With DFT (r2SCAN), we obtain for K₃Ba₇₀(BO₃)₂₄P₂₃ in C2/m a formation energy of -2.5 eV per atom.
With DFT-PBEsol, we obtain for Zr₁₁C₁₀O₂ in P3̄m1 a formation energy of -1.2 eV per atom.
With DFT (r2SCAN), we obtain for MgHf₃N in Cmcm a formation energy of -0.7 eV per atom.
Calculations on Zr₂₅Te₄₈ in P2/m with DFT (r2SCAN) yield a formation energy of -1.1 eV per atom.
Calculations on LaF₃ in P6₃/mmc with DFT (r2SCAN) yield a formation energy of -4.5 eV per atom. Experimentally, LaF3 (hexagonal, P-3c1) has a formation enthalpy of -1700 kJ/mol (298 K).
Calculations on Ba₃BiN in Pm3̄m with DFT (r2SCAN) yield a formation energy of -1.0 eV per atom.
Calculations on ordered PdGe₀.₅Si₀.₅ in Pmc2₁ with DFT (r2SCAN) yield a formation energy of -0.5 eV per atom.
With r2SCAN+U, we obtain for LaMn₂AuTe₂O₁₂ in P1̄ a formation energy of -1.7 eV per atom.
Calculations on Cs₂ScTiO₃N in P2₁/m with r2SCAN+rVV10 yield a formation energy of -2.5 eV per atom.
With hybrid DFT (HSE06), we obtain for Hg₅Ga₂Se₈ in I4̄m2 a formation energy of -0.4 eV per atom.
Calculations on ScCo in Pm-3m with DFT (r2SCAN) yield a formation energy of -0.3 eV per atom.
With hybrid DFT (HSE06), we obtain for cubic KTaO₃ a formation energy of -2.7 eV per atom. In experiments on it, the formation enthalpy is -1408 kJ/mol, or -2.919 eV/atom (perovskite, powder, calorimetry).
Calculations on MgGeO3 in P-31c with DFT (r2SCAN) yield a formation energy of -2.3 eV per atom. In experiments on MgGeO3 (phase not stated), the formation enthalpy is -1208.3 kJ/mol (298 K).
Calculations on Ca₅ZnO₆ in C2/m with DFT (r2SCAN) yield a formation energy of -2.9 eV per atom.
With DFT (r2SCAN), we obtain for BiZr8Te15 in Cm a formation energy of -1.0 eV per atom.
With r2SCAN+rVV10, we obtain for B5As3S3 in Cc a formation energy of -0.2 eV per atom.
With DFT (r2SCAN), we obtain for Lu5Cu4Zr10N20 in C2/m a formation energy of -1.5 eV per atom.
With DFT (r2SCAN), we obtain for Hf₉GaGe₄ in I4/mcm a formation energy of -0.7 eV per atom.
With r2SCAN+rVV10, we obtain for Cu₂CdSnSe₃S in Cm a formation energy of -0.5 eV per atom.
With hybrid DFT (HSE06), we obtain for GaSiAsTe₂ in Cc a formation energy of -0.2 eV per atom.
Calculations on Ca₂WO₅ in P2₁/c with DFT (r2SCAN) yield a formation energy of -3.0 eV per atom.
Calculations on Zn₇Si₃O₁₂Te in P4̄3n with DFT (r2SCAN) yield a formation energy of -2.1 eV per atom.
With DFT (r2SCAN), we obtain for Sm₂HfN₃ in C2/c a formation energy of -1.8 eV per atom.
With r2SCAN+rVV10, we obtain for CuBe2AlTe4 in Pmn21 a formation energy of -0.4 eV per atom.
With DFT (r2SCAN), we obtain for Na5Ta12N20 in C2/m a formation energy of -1.1 eV per atom.
With DFT (r2SCAN), we obtain for K₂BiPaO₆ in Pm3̄m a formation energy of -2.3 eV per atom.
With DFT (r2SCAN), we obtain for Zr32BC24N7 in P4/mmm a formation energy of -1.2 eV per atom.
Calculations on double perovskite Ba₂YBiO₆ with hybrid DFT (HSE06) yield a formation energy of -2.5 eV per atom.
With SCAN, we obtain for Sc₂Ru₅RhAl₄ in P3̄m1 a formation energy of -0.8 eV per atom.
Calculations on Na₂B₇C₂N₄H₃ in Pm with hybrid DFT (HSE06) yield a formation energy of -0.7 eV per atom.
With DFT (r2SCAN), we obtain for Ti₂GaGeC in Pnma a formation energy of -0.7 eV per atom.
With r2SCAN+rVV10, we obtain for GdBi₆InGe₄Te₁₅ in P3 a formation energy of -0.3 eV per atom.